DFT results

* SiGe₇ (R3m, #160), neutral missing Ge atom (site 3 of 3), +1.6% biaxial (111) strain, 32-atom supercell, Si-rich conditions: DFT (PBE) (remark: doubtful: it includes the strain energy of another functional's geometry) E_f 2.76 eV
* aluminum antimonide (AlSb), (1 1 0)-oriented surface, film thickness 6.6 Å: rSCAN VBM depth below vacuum 5.17 eV [measured: ionisation energy = 5.22 eV (single crystal, (110) face, 2e+17 carriers per cm³, 300 K, p-type, photoemission threshold)]
* SnPb3Se2Te2 (I4/mmm): vdW-DF2 (remark: doubtful: it includes the strain energy of another functional's geometry) mixing enthalpy with respect to P4/mmm Pb₂SeTe and P4/mmm Sn₂SeTe -4.664 meV atom⁻¹
* NbW₂CN₂ (P6̄m2, #187), neutral missing W atom, vs. pure elements, 24 atoms/cell: PET-OMat-S (machine-learned potential) E_f 2.63 eV
* α-cristobalite germanium dioxide(0 0 1) surface, film thickness 9.0 Å: DFT (LDA) VBM depth below vacuum 8.25 eV
* Ti₂GaAl(1 1 0) surface (P4/mmm, #123), film thickness 4.0 Å: DFT (PBE) electronic DOS in a window of about ±0.2 eV centered on the Fermi energy 2.159 states/eV per atom
* delta-TiH2 (Fm-3m), (110) surface, 7.8 Å film: DFT (PBEsol) electronic DOS in a window of about ±0.2 eV centered on the Fermi energy 0.497 states/eV per atom
* Ge2Sb2Te5 (Cm), (010) surface, 12.2 Å film: DFT (PBE) mean NN distance 2.798 Å, slab thickness between the outermost nuclei 9.881 Å, minimum atomic pair distance r_min 2.741 Å
* FeB-type titanium monoboride, Nb substituting for Ti, substituted fraction x = 1/16: r2SCAN+SOC electronic DOS in a window of about ±0.4 eV centered on the Fermi energy 0.467 states/eV per atom
* HgInGaTe₄ (I4̄, #82), Ge substituting for In, substituted fraction x = 1/5: DFT (PBE) (remark: doubtful) substitution energy 1.08 eV
* NaAgCl₂(1 1 0) surface (P4/mmm, #123), film thickness 11.0 Å: DFT (LDA) electron affinity (EA) 4.17 eV
* marcasite-type ruthenium diantimonide, ε_biaxial = -2.4%, strain plane (001): B3LYP calculated maximum gap around the Fermi energy 0.832 eV, calculated occupied-unoccupied gap 0.832 eV [measured: unstrained RuSb2 (marcasite, Pnnm): band gap = 0.29 eV (single crystal, electrical resistivity)]
* WMo3Se2Te6 (P3m1): rev-vdW-DF2 a-axis length 3.477 Å, unit-cell edge length c 27.59 Å
* SiCO4, (010) film, about 8 Å thick (on the ordered crystal's own axes): rVV10 electron affinity (EA) 3.13 eV
* wurtzite magnesium telluride, neutral missing Te atom, 36-atom simulation cell: DFT (PBEsol) calculated maximum gap around the Fermi energy 1.559 eV, calculated occupied-unoccupied gap 1.559 eV [measured: undoped MgTe (β, wurtzite, P63mc): band gap = 3.49 eV (direct)]
* Cu₄Al₃ (R3̄m, #166): EAM (force field) G_VRH 25.46 GPa, E_Hill 69.36 GPa, C11 118.9 GPa, C12 65.57 GPa, C13 62.70 GPa, C33 136.3 GPa
* Zr₆FeTeS (P6̄, #174): DFT (PBEsol) electronic DOS in a window of about ±0.4 eV centered on the Fermi energy 0.847 states/eV per atom, mixing enthalpy with respect to P6̄2m Zr₆FeTe₂ and P6̄2m Zr₆FeS₂ -0.160 meV atom⁻¹
* Ga₃AlAs₃Sb(112̄0) surface (P3m1, #156), film thickness 10.3 Å: PBE+D4 VBM depth below vacuum 4.79 eV
* MgZnTe₂ (R3m, #160), neutral missing Zn atom (site 1 of 2), 32-atom simulation cell: DFT (PBEsol) (remark: doubtful: the moment doesn't fit the electron count, so bands are partly filled on this k-mesh) calculated maximum gap around the Fermi energy 1.308 eV, calculated occupied-unoccupied gap 0.000 eV
* Na₂LiRh₃O₆(0 1 0) surface (C2/m, #12), film thickness 4.7 Å: revPBE vacuum work function 3.23 eV
* LaGdY₁₀ (Cm, #8): DFT (PBEsol) mean atomic volume 31.5 Å^3/atom
* AlBN₂ (Pmc2₁, #26), Cd substituting for Al, substituted fraction x = 1/8: r2SCAN+rVV10 total magnetic moment per cell 1 μ_B, largest local spin magnetic moment μ_spin 0.189 μ_B
* LuScPCl (R3m), (11-20) surface, 5.7 Å film: DFT (PBEsol) surface energy 1.14 J/m^2
* GaAlN₂(1 0 0) surface (Pmn2₁, #31), film thickness 9.5 Å: HSE06@PBE electron affinity (EA) 3.19 eV